CdPbAsSb in Cc | rVV10 | formation energy per atom 0.08 eV atom⁻¹
SiGeO4 in P2/c | hybrid DFT (HSE06) | computed lowest direct band-gap energy E_dir 5.502 eV
zincblende cadmium sulfide in F-43m, +0.8% [111] uniaxial strain | DFT (r2SCAN) | mean atomic volume 25.5 Å3/atom [experiment: unstrained CdS (F-43m): volume = 24.81 Å³/atom (diffraction)]
magnesium cyanamide in R-3m | GW (G0W0@r2SCAN) | computed energy band gap 6.45 eV
Mg5SSe4 in I4/mmm, +1.5% biaxial strain in the (001) plane | hybrid DFT (HSE06) | computed energy band gap 2.70 eV
SiGeCl4 in Pmn21 | DFT (LDA) | computed energy band gap 1.74 eV
Ba₃SrAu₄Sn₂ in C2 | rev-vdW-DF2 (remark: doubtful: it includes the strain energy of another functional's geometry) | formation energy per atom -0.72 eV atom⁻¹
SrMg2As2 in P-3m1, +3% uniaxial strain along [0001] | B3LYP | computed energy band gap 2.58 eV
hexagonal perovskite barium nickelate, -2% [0001] uniaxial strain | hybrid DFT (HSE06) (remark: without LO-TO splitting) | highest-frequency Γ mode without LO–TO splitting 680 1/cm
ScAlN₂ in P-4m2, +2% equibiaxial strain in (001) | PET-OMat-S+D3(BJ) (machine-learned potential) | mean phonon thermal conductivity κ_ph at a temperature of 300 K 79.62 W/(m K) | lattice thermal conductivity perpendicular to the c axis at room temperature 91.74 W/(m K) | c-axis lattice thermal conductivity at room temperature 55.39 W/(m K) | direction-averaged lattice contribution to the thermal conductivity at room temperature with every element isotopically pure 79.68 W/(m K)
ScAl₄Sb₃P₂ in P1 | DFT (LDA) (remark: doubtful: it includes the strain energy of another functional's geometry) | formation energy per atom -0.33 eV atom⁻¹
Pb₄Cd₂Se₅Te in P-3m1 | DFT (LDA) (remark: doubtful: the gap is so narrow that the bands may be inverted) | hole effective mass (harmonic mean over directions) 0.191 mₑ
SrCaF₄ in P4/mmm, (1+1) SL | PET-OMAD-S (machine-learned potential) | mean atomic volume 14.6 Å3/atom
Mg₃Y₆Cu₂Ni in Cmmm | PET-OMat-S (machine-learned potential) | lowest zone-center optical phonon frequency (negative if imaginary) 66.29 1/cm
NbMnGa in I4mm | LDA (VWN) | computed energy band gap 0.00 eV
ZnZr₂N in R-3m | DFT-PBEsol | B_0 136 GPa
CdHg2SnTe4 in I-4 | MACE-MPA-0 (machine-learned potential) | lowest zone-center optical phonon frequency (negative if imaginary) 15.37 1/cm
magnesium orthogermanate in P-3m1 | DFT (r2SCAN) | mean atomic volume 11.0 Å3/atom [experiment: Mg2GeO4 (Fd-3m): volume = 10.01 Å³/atom (diffraction)]
BiSF in P3m1 | PBEsol+D3(BJ) (remark: doubtful: it relaxed to a cell whose proportions differ from the given one's by over 8%; without LO-TO splitting) | highest-frequency Γ mode without LO–TO splitting 309 1/cm
CoAgSn2 in P-3m1 | TM (remark: doubtful: the cell isn't fully relaxed) | formation energy per atom -0.05 eV atom⁻¹
SrCa₃Pt₆Zn₂ in R3m | PET-MAD-S 1.6 (machine-learned potential) | mean atomic volume 18.9 Å3/atom
HfPt5Al in P4/mmm | DFT (r2SCAN) | DOS near E_F (about ±0.2 eV) 0.300 states/eV per atom
NbCu₂Al₃ in P4/mmm | TM | formation energy per atom -0.21 eV atom⁻¹
Ce₃P₄ in R-3m | DFT-PBEsol | isotropic shear modulus μ (Hill approximation) 20.25 GPa | Young's modulus E in the Hill approximation 55.51 GPa | elastic constant C11 114.2 GPa | elastic constant C12 85.61 GPa | elastic constant C13 65.60 GPa | elastic constant C33 62.93 GPa